Simulation summary

formula & symmetry & case & theory & remark & result & measured \\
\hline
Na$_2$Te$_5$ & C2/m & - & HSE & - & formation energy -0.44 eV per atom & - \\
HfPd$_2$P$_2$ & P$\bar{3}$m1 & - & GGA-PBEsol & - & density of states within about 0.2 eV of the Fermi level 0.606 states/eV per atom; shear modulus (Hill average) 55.90 GPa; Young's modulus (Hill average) 150.8 GPa; elastic constant C11 233.9 GPa; elastic constant C12 119.9 GPa; elastic constant C13 143.3 GPa & - \\
ZrV$_2$N$_3$ & P4/nmm & - & GGA-PBEsol & - & volume 9.8 Å³ per atom & - \\
Au$_3$AgCu$_2$ & P4/mmm & on the lattice of Pd3AgCu2 & r²SCAN & doubtful & Drude plasma energy (along c) 8.113 eV & - \\
La$_2$NiSi$_3$ & Pmm2 & - & DFT-LDA & - & formation energy -0.83 eV per atom & - \\
HfTiZn & P4/nmm & - & HISS+SOC & - & calculated band gap 0.00 eV & - \\
KAsF6 & R-3 & -3% uniaxial strain along [0001] & GGA-PBEsol & without LO-TO splitting & highest zone-center phonon 657 cm⁻¹ & unstrained KAsF6 (R-3): highest zone-centre phonon 703 cm⁻¹ (powder, infrared absorption) \\
SrZn$_2$O$_3$ & Immm & - & HSE & - & calculated smallest direct gap 3.652 eV & - \\
TaZrWMo & P4mm & - & r²SCAN & - & density of states within about 0.2 eV of the Fermi level 1.169 states/eV per atom; mean Fermi velocity 4.820 10⁵ m/s; Drude plasma energy (mean over directions) 7.363 eV; Drude plasma energy (in the basal plane) 7.504 eV; Drude plasma energy (along c) 7.074 eV; resistivity times mean free path, ρλ (mean over directions) 5.457 10⁻¹⁶ Ω m² & - \\
MgCdMn$_4$Te$_6$ & P3m1 & - & HSEsol & not the ground state & calculated band gap 1.73 eV & - \\
Nb$_6$CN$_5$ & P$\bar{6}$m2 & - & GGA-PBEsol & - & elastic constant C33 809.9 GPa; elastic constant C44 200.9 GPa; Poisson's ratio (Hill average) 0.242; longitudinal speed of sound in a polycrystal 8.543 km/s; transverse speed of sound in a polycrystal 4.984 km/s; elastic Debye temperature 745.8 K & - \\
Pd & - & - & GGA-PBEsol & - & calculated band gap 0.00 eV & band gap 0 eV (a metal, no gap) \\
WTiO4 & Imm2 & - & GGA-PBEsol & - & lattice constant a 3.998 Å; lattice constant b 6.546 Å; lattice constant c 7.356 Å; density 5.101 g/cm³; mean distance to the nearest neighbour 1.872 Å & - \\
Ga$_2$B$_5$N$_6$P & R3m & - & r²SCAN & - & density of states within about 0.4 eV of the Fermi level 0.032 states/eV per atom & - \\
NbIr$_7$ & Fm$\bar{3}$m & - & HSE & - & density of states within about 0.2 eV of the Fermi level 0.642 states/eV per atom & - \\
Hf$_2$TaN$_3$ & C2/m & - & HSE & - & calculated band gap 0.00 eV & - \\